With MACE-MPA-0 (machine-learned potential), we obtain for Ge7C [P-43m, #215] a lowest optical phonon at the zone centre (negative if imaginary) of 84.67 cm⁻¹.

With DFT (PBE), we obtain for RbAu3S2 [C2/m, #12] a volume of 30 Å³ per atom.

Calculations on bct Si [I4/mmm, #139] with r2SCAN meta-GGA yield an elastic Debye temperature of 573.4 K. Experiment gives Si (Fd-3m) a Debye temperature of 640 K (bulk value).

Calculations on perovskite MgGeO3 [Pnma, #62] (+3% strain applied along the [001] axis) with MACE-MPA-0 (machine-learned potential) yield a volume of 10 Å³ per atom. Experiment gives unstrained MgGeO3 (C2/c) a volume of 10.88 Å³/atom (293 K, diffraction).

With WC, we obtain for FeCo2Ni4Au [Pmm2, #25] ((100) in-plane biaxial strain of +2%) a calculated band gap of 0.0 eV.

Calculations on MgGeO2 [P4mm] with DFT-LDA yield a volume of 14 Å³ per atom.

With DFT (PBEsol), we obtain for Sc2GeSiO7 [Cm, #8] ((010) in-plane biaxial strain of +1.6%) a calculated smallest direct gap of 4.455 eV.

With PET-MAD-S 1.6 (machine-learned potential), we obtain for Zr3Cu4Ge2 [P-62m, #189] (+1% strain applied along the [1-100] axis) a volume of 16 Å³ per atom.

With Stillinger-Weber (force field), we obtain for ordered Cd0.8Zn0.2Te [Cm, #8] ((001) in-plane biaxial strain of -1.5%) a volume of 32 Å³ per atom.

With LDA (VWN), we obtain for MnPtAgPb [P-43m] a magnetic moment of 1.1 μB per atom.

Calculations on paraelectric hexagonal YMnO3 (spin-restricted) with DFT (PBEsol) yield a lattice constant a of 3.352 Å, a lattice constant c of 12.00 Å, a density of 5.456 g/cm³ and a mean distance to the nearest neighbour of 1.979 Å. Experimentally, YMnO3 (hexagonal, P63cm) has a density of 5.14 g/cm³ (single crystal).

Calculations on ordered Zn0.5Hg0.5Te [R3m, #160] ((0001) in-plane biaxial strain of +2%) with LDA+U yield a volume of 31 Å³ per atom.

With PET-OMat-S (machine-learned potential), we obtain for CoNiCu [Imm2, #44] a bulk modulus of 180 GPa.

With DFT (PBEsol), we obtain for HfZr3TiN5 [Cm, #8] (-2.4% strain applied along the [001] axis) a lattice constant a of 10.50 Å, a lattice constant b of 3.195 Å, a lattice constant c of 7.578 Å, a density of 8.490 g/cm³, a mean distance to the nearest neighbour of 2.201 Å and a shortest distance from N to its first shell of neighbours of 2.166 Å.

With HSE06@PBE, we obtain for ordered Ba0.5Sr0.5Cl2 [P4/mmm, #123] a calculated band gap of 6.5 eV.

With PET-OMAD-S (machine-learned potential), we obtain for Al2O3 [R3m] (-3% biaxial strain in the (0001) plane, other dimensions held) a lowest optical phonon at the zone centre (negative if imaginary) of 238.0 cm⁻¹.

Calculations on InBNP [P-6m2, #187] with rev-vdW-DF2 (remark: without LO-TO splitting) yield a highest zone-center phonon of 408 cm⁻¹.

Calculations on CoCuAl3 [I4mm, #107] ((001) in-plane biaxial strain of -2%) with DFT (PBE) yield a density of states within about 0.2 eV of the Fermi level of 0.482 states/eV per atom and a mean in-plane stress, positive in tension of -1.634 GPa.

With DFT (PBEsol), we obtain for Ca2TiSnO6 [Amm2, #38] a calculated smallest direct gap of 3.185 eV.

With HSE06@PBE, we obtain for calcite-type ZnCO3 ((0001) in-plane biaxial strain of +1.5%) a calculated smallest direct gap of 6.749 eV.

Calculations on SrLaCuO4 [Cmcm, #63] with WC yield a density of states within about 0.4 eV of the Fermi level of 0.255 states/eV per atom.

Calculations on Mo3Co [P4/mmm, #123] with PET-OMat-S (machine-learned potential) yield a volume of 15 Å³ per atom.

With DFT (PBE), we obtain for Cu3Sn [Pmmn, #59] (external pressure of 6 GPa) a longest distance from Sn to its first shell of neighbours of 2.752 Å and a change in volume of -4.847 %.

With Tersoff (force field), we obtain for ordered Ge0.625Si0.375 [P3m1, #156] (-1.2% strain applied along the [0001] axis) a lowest optical phonon at the zone centre (negative if imaginary) of 72.72 cm⁻¹.